SevenNet-l3i5+D3(BJ) (machine-learned potential) run on Zn5S2Se2Te (No. 119) finished: softest optical mode frequency at q = 0 (negative if unstable) = 39.83 cm-1
r2SCAN+D3(BJ) run on KNaSe (No. 216), substitutional Sb on the Se site (Sb_Se), 1 in every 8 substituted finished: substitutional energy = 3.3 eV
PET-OMAD-S (machine-learned potential) run on (010) AgCuAl2 surface (No. 8), 5.9 Å slab finished: E_surf = 1.2 J/m²
r²SCAN run on WMo (Imma), (001) surface, 8.9 Å film finished: average nearest-neighbor distance ⟨d_NN⟩ = 2.668 Å, geometric slab thickness excluding atomic radii = 6.619 Å, shortest interatomic distance = 2.648 Å
MACE-MPA-0 (machine-learned potential) run on MgCdZn4O6 (Cm), neutral Zn vacancy (site 3 of 4), 36-atom cell, from the pure elements finished: formation enthalpy = 4.2 eV
r²SCAN run on HfPtSSe3 (No. 8), atomically thin sheet, 1-layer (remark: doubtful: it includes the strain energy of another functional's geometry) finished: ΔH_f = -1.0 eV/atom
PET-OMat-S (machine-learned potential) run on CrSiTe3 (No. 148), neutral interstitial Cr (Cr_i), 30-atom host supercell, chemical potentials taken from the elemental phases (remark: doubtful: it includes the strain energy of another functional's geometry) finished: formation enthalpy = 1.2 eV
MACE-MPA-0 (machine-learned potential) run on PtBi2 (I4/mmm) finished: volume = 26 A^3/atom [experimental value: PtBi2 (Pa-3): volume = 25.08 Å³/atom (diffraction)]